Pd$_{2}$CaSi$_{2}$ [#139] was studied in GGA-PBEsol, where its K$_{0}$ equals 117 GPa.
Within r²SCAN+D3(BJ), MgCdHgS3 [P3m1] is found to have a computed electronic band gap of 1.22 eV.
AlCuAu$_{2}$ [#119] was studied in AM05 (remark: doubtful), where its mean carrier speed at the Fermi energy equals 9.576 10⁵ m/s.
W3Mo [Pm-3m] was studied in r²SCAN, where its density equals 16.68 g/cm³, its ⟨d$_{NN}$⟩ equals 2.835 Å, its unit-cell edge length a equals 4.010 Å and its avg. NN distance at the Mo site (12 neighbors) equals 2.835 Å.
Zn$_{2}$SrSb$_{2}$ [#164] was studied in GGA-PBEsol (remark: without LO-TO splitting), where its highest phonon wavenumber at q = 0 (without LO–TO splitting) equals 173 1/cm.
silver indium diselenide [#166] (on the lattice of NaInSe2) was studied in revPBE, where its DOS within ~0.2 eV of E$_{F}$ equals 0.275 states/eV per atom and its mean carrier speed at the Fermi energy equals 3.893 10⁵ m/s.
TaVMoP3 [P3m1] was studied in r²SCAN, where its elastic tensor component C$_{33}$ equals 429.4 GPa, its elastic tensor component C$_{44}$ equals 189.2 GPa, its ħω_p (directional average) equals 3.275 eV, its intraband plasma energy for polarisation parallel to the basal plane equals 3.423 eV, its c-axis unscreened plasma energy equals 2.958 eV and its direction-averaged resistivity scaling figure of merit (ρ$_{0λ}$) equals 18.37 10⁻¹⁶ Ω m².
Within DFT-LDA, zinc-blende silicon carbide (remark: doubtful: the result may have an error that comes from the set-up or the analysis) is found to have an electron effective mass m* of 0.29 m₀. In experiments on SiC (F-43m), the electron mass is 0.32 m_e (3C, conductivity).
ZnLa [#221] was studied in GGA-PBEsol (remark: without LO-TO splitting), where its highest phonon wavenumber at q = 0 (without LO–TO splitting) equals 123 1/cm.
Within PET-OMAD-S (machine-learned potential), AlB$_{2}$N$_{3}$ [#36] is found to have a K$_{0}$ of 290 GPa.
Within GGA-PBEsol, Hg$_{2}$SeTe [#115] is found to have a Voigt–Reuss–Hill shear modulus of 13.59 GPa, an E$_{Hill}$ of 37.12 GPa, an elastic tensor component C$_{11}$ of 70.74 GPa, an elastic tensor component C$_{12}$ of 27.79 GPa, an elastic tensor component C$_{13}$ of 40.79 GPa and an elastic tensor component C$_{33}$ of 55.76 GPa.
Within PET-OMat-S (machine-learned potential), B19 IrW [#51] is found to have a mean atomic volume of 15.2 Å³/atom. Experiment gives it a volume of 14.78 Å³/atom (diffraction).
Within optB88-vdW, InY$_{2}$N$_{3}$ [#164] is found to have an elastic tensor component C$_{33}$ of 293.3 GPa, an elastic tensor component C$_{44}$ of 72.17 GPa, a ν$_{VRH}$ of 0.264, a speed of sound (longitudinal, polycrystalline) of 6.475 km/s, a polycrystalline shear wave velocity of 3.668 km/s and a Debye temperature from elastic constants of 501.2 K.
antifluorite lithium selenide (at 6 GPa) was studied in GW (G0W0@PBE), where its computed electronic band gap equals 4.24 eV.
Within r²SCAN, TiHf$_{2}$C$_{3}$ [#164] is found to have a formation enthalpy of -1.07 eV per atom.
Within GGA-PBEsol, Cs2AgSbCl6 double perovskite [Fm-3m] (+1.2% biaxial strain in the (111) plane) (remark: without LO-TO splitting) is found to have a highest phonon wavenumber at q = 0 (without LO–TO splitting) of 264 1/cm. In the lab, unstrained Cs2AgSbCl6 (Fm-3m) shows a highest zone-centre phonon of 288 cm⁻¹ (powder, Raman).